{"compound": "orthorhombic Co9NbTi2", "space_group": "Cmmm", "method": "SevenNet-l3i5 (machine-learned potential)", "shear modulus (Hill average) [GPa]": 53.75, "Young's modulus (Hill average) [GPa]": 145.6, "Poisson's ratio (Hill average)": 0.354}
{"compound": "monoclinic Al2Ga2GeO8", "space_group": "Cm", "system": "neutral Va(Ga) (4-fold site), 26-atom simulation cell", "method": "optB86b-vdW", "net spin moment of the cell [μB]": 2.999, "largest spin moment on one atom [μB]": 0.568}
{"compound": "GaP", "system": "(10-10) film, about 10 Å thick, with N for the outermost P", "method": "AM05", "electron affinity [eV]": 4.05}
{"compound": "trigonal As2GaSc", "space_group": "P3m1", "method": "r2SCANh", "theoretical band gap [eV]": 1.76}
{"compound": "Cd4Se3Te", "space_group": "Cm", "system": "As substituting for Se (site 2 of 3), 1 in 12", "method": "SevenNet-0 (machine-learned potential)", "substitution energy [eV]": 1.24}
{"compound": "monoclinic GeN4SiSn", "space_group": "Cm", "method": "DFT-PBE", "formation energy [eV per atom]": -0.08}
{"compound": "tetragonal InLiMn2Te4", "space_group": "I-42m", "system": "neutral In(Mn), 32-atom supercell, elemental reference states", "method": "BLYP", "remark": "doubtful: it includes the strain energy of another functional's geometry", "formation energy [eV]": 0.42}
{"compound": "monoclinic O3S3Y4", "space_group": "Pm", "method": "RPBE", "remark": "doubtful: it includes the strain energy of another functional's geometry", "formation energy [eV per atom]": -2.75}
{"compound": "orthorhombic I3PbTl", "space_group": "Cmcm", "method": "DFT-r2SCAN", "lattice constant a [Å]": 4.662, "lattice constant b [Å]": 15.23, "lattice constant c [Å]": 11.90, "density [g/cm³]": 6.226, "mean distance to the nearest neighbour [Å]": 3.285, "mean distance from Pb to its 6 nearest neighbours [Å]": 3.241, "measured": "a = 4.622, b = 14.871, c = 11.814 Å (295 K, powder X-ray diffraction, on the paper's own axes), density 6.39 g/cm³ (single crystal)"}
{"compound": "CaCo2Ge2", "space_group": "I4/mmm", "method": "DFT-PBE", "volume [Å³ per atom]": 16.4}
{"compound": "monoclinic Hg2S2SeTeZn2", "space_group": "Pm", "method": "MACE-MPA-0 (machine-learned potential)", "energy of mixing from ZnHgSSe and ZnHgSTe in the P3m1 structure [meV/atom]": 4.029}
{"compound": "Ge2As2Te5", "space_group": "P-3m1", "system": "Bi substituting for Te (next to 6 Ge), 1 in 20", "method": "rev-vdW-DF2", "lattice constant a [Å]": 4.135, "mean distance from the doped site to its 6 nearest neighbours [Å]": 2.950, "change in volume per atom [%]": -0.931}
{"compound": "(111)-oriented cubic Ag3Zn surface", "space_group": "Pm-3m", "system": "4.6 Å thick film", "method": "DFT-PBE", "surface energy [J/m²]": 0.90}
{"compound": "Ga3Al2As4Sb", "space_group": "Cm", "system": "Ge substituting for Ga (site 3 of 3), 1 in 9", "method": "DFT-PBEsol", "remark": "doubtful", "substitution energy [eV]": 1.05}
{"compound": "TaZrN", "space_group": "P31m", "method": "DFT-PBE", "theoretical band gap [eV]": 0.00}
{"compound": "tetragonal Bi3In4P", "space_group": "I4mm", "method": "DFT-PBE", "density of states within about 0.4 eV of the Fermi level [states/eV per atom]": 0.386, "energy of mixing from InBi and InP in the P4/nmm structure [meV/atom]": 32.36}